First-principles data

In the lab, Mg2Ge (Fm-3m) at ambient pressure shows a Debye temperature of 492 K (from elastic constants measured by sound velocities at 80-300 K). Calculations on antifluorite magnesium germanide (at 3 gigapascals) with GGA-PBE yield a longitudinal wave speed cL in a polycrystal of 6.277 km/s, a polycrystalline transverse sound velocity of 3.862 km/s and a Debye temperature (elastic) of 461.1 K.
Calculations on antiperovskite CInTi3 (Pm-3m) with PET-OMAD-S (machine-learned potential) yield a longitudinal wave speed cL in a polycrystal of 6.447 km/s, a polycrystalline transverse sound velocity of 3.610 km/s and a Debye temperature (elastic) of 487.1 K.
Calculations on AlBN2 (Cm) with PET-OMAD-S (machine-learned potential) yield a longitudinal wave speed cL in a polycrystal of 11.87 km/s, a polycrystalline transverse sound velocity of 6.992 km/s and a Debye temperature (elastic) of 1149 K.
With PET-OMAD-S (machine-learned potential), we obtain for Ga4N3Sb (P-43m) a longitudinal wave speed cL in a polycrystal of 5.624 km/s, a polycrystalline transverse sound velocity of 3.068 km/s and a Debye temperature (elastic) of 413.4 K.
Calculations on rock-salt scandium monosulfide (Fm-3m) (at 2.5 gigapascals) with PET-OMAD-S (machine-learned potential) yield a longitudinal wave speed cL in a polycrystal of 7.140 km/s, a polycrystalline transverse sound velocity of 3.991 km/s and a Debye temperature (elastic) of 518.2 K.
Measurements on NbN (hexagonal epsilon-NbN, P63/mmc) find a longitudinal speed of sound of 8.77 km/s (ceramic, 300 K, ultrasonic interferometry), a transverse speed of sound of 4.91 km/s (ceramic, 300 K, ultrasonic interferometry) and a Debye temperature of 738 K (ceramic, 300 K, from elastic constants, ultrasonic interferometry). Calculations on niobium mononitride (P63mc) with GGA-PBEsol yield a longitudinal wave speed cL in a polycrystal of 6.695 km/s, a polycrystalline transverse sound velocity of 2.686 km/s and a Debye temperature (elastic) of 386.7 K.
Calculations on rock-salt CaTe (Fm-3m) (-3% biaxial strain in the (111) plane) with GGA-PBEsol yield a longitudinal wave speed cL in a polycrystal of 4.245 km/s, a polycrystalline transverse sound velocity of 2.438 km/s and a Debye temperature (elastic) of 259.3 K.
Calculations on Al3P2N (Cmc21) with PET-OMat-S (machine-learned potential) yield a longitudinal wave speed cL in a polycrystal of 8.422 km/s, a polycrystalline transverse sound velocity of 4.739 km/s and a Debye temperature (elastic) of 615.1 K.
With GGA-PBE, we obtain for zirconium tantalum boride (Zr2TaB6) (R-3m) a longitudinal wave speed cL in a polycrystal of 8.350 km/s, a polycrystalline transverse sound velocity of 5.282 km/s and a Debye temperature (elastic) of 806.8 K.
Calculations on intermetallic Ti3RuOs2 (P-3m1) with DFT-LDA yield a longitudinal wave speed cL in a polycrystal of 6.020 km/s, a polycrystalline transverse sound velocity of 3.287 km/s and a Debye temperature (elastic) of 453.2 K.
Calculations on MoWC (Pmn21) with r²SCAN yield a longitudinal wave speed cL in a polycrystal of 6.530 km/s, a polycrystalline transverse sound velocity of 3.609 km/s and a Debye temperature (elastic) of 517.1 K.
Calculations on rock-salt barium sulphide with DFT-LDA yield a longitudinal wave speed cL in a polycrystal of 4.385 km/s, a polycrystalline transverse sound velocity of 2.453 km/s and a Debye temperature (elastic) of 259.1 K.
With GGA-PBEsol, we obtain for intermetallic LiPt2 (Fd-3m) a longitudinal wave speed cL in a polycrystal of 4.437 km/s, a polycrystalline transverse sound velocity of 2.456 km/s and a Debye temperature (elastic) of 320.0 K.
Calculations on LiN2P (I-42d) (uniaxial strain ∥ [100]: -1%) with GGA-PBEsol yield a longitudinal wave speed cL in a polycrystal of 9.627 km/s, a polycrystalline transverse sound velocity of 5.807 km/s and a Debye temperature (elastic) of 910.8 K.
Calculations on rock-salt magnesium sulphide with PET-OMAD-S (machine-learned potential) yield a longitudinal wave speed cL in a polycrystal of 7.296 km/s, a polycrystalline transverse sound velocity of 4.482 km/s and a Debye temperature (elastic) of 568.8 K.
With GGA-PBEsol, we obtain for TaMo (Pm-3m) a longitudinal wave speed cL in a polycrystal of 5.098 km/s, a polycrystalline transverse sound velocity of 2.504 km/s and a Debye temperature (elastic) of 329.9 K.